Calculated properties

monoclinic HgCd2Mg2SSe4 (space group Pm)
functional: DFT-PBEsol
directional harmonic mean hole mass ⟨1/mh*⟩⁻¹: 0.203 m0
energy relative to the composition-weighted average of Cd4HgSSe4 and Mg4HgSSe4 in their R3m forms: 0.551 meV atom⁻¹

SrH2 (space group Fm-3m), (311) surface, 10.6 Å film
functional: DFT (LDA)
electron affinity χ: 2.55 eV

gamma-InSe (space group R3m), sheet, 2 layers
functional: DFT-HSE06
ionization potential (IP): 6.04 eV

orthorhombic Hf2PbBaO6 (space group Pmm2), neutral interstitial Ba, periodic cell with 30 atoms
functional: DFT-PBE
calculated maximum bandgap in the neighbourhood of the Fermi energy: 1.121 eV
calculated occupied-unoccupied gap: 0.356 eV

hexagonal MoNiP2 (11-20) surface (space group P63/mmc), 6.6-Å-thick slab
functional: DFT-PBEsol
mean distance to the closest neighbouring atom: 2.243 Å
film thickness t from the outermost nuclear positions: 5.173 Å
shortest interatomic distance: 2.156 Å

trigonal TiHf3S5Se3 (space group P3m1), Bi on the Ti site, 1 out of 4
functional: r²SCAN+rVV10
remark: doubtful
M_tot per cell: 0.387 μ_B
maximum spin magnetic moment on a single atom: 0.040 μ_B

TiSi3C4 (space group P3m1), (11-20) surface, 7.8 Å film
functional: DFT-PBE
E_surf: 2.16 J/m2

tetragonal InAs (space group I-4m2)
functional: PET-MAD-S 1.6 (machine-learned potential)
average volume per atom: 22.8 A^3/atom
expt.: InAs (F-43m): volume = 27.79 Å³/atom (diffraction)

cubic AgNaO (110) surface (space group F-43m), 5.9-Å-thick slab
functional: MACE-MPA-0 (machine-learned potential)
E_surf: 0.33 J/m2

rhombohedral GeSi3C3Sn (11-20) surface (space group R3m), 6.7-Å-thick slab
functional: DFT-r2SCAN
ionization potential (IP): 4.71 eV

hexagonal Pd6Si2Ge (space group P-6)
functional: SCAN
density of states within about 0.4 eV of the Fermi energy: 0.214 states/eV per atom

monoclinic PdPtSi2 (010) surface (space group P21/m), 7.1-Å-thick slab
functional: DFT-PBEsol
density of states within about 0.2 eV of the Fermi energy: 0.361 states/eV per atom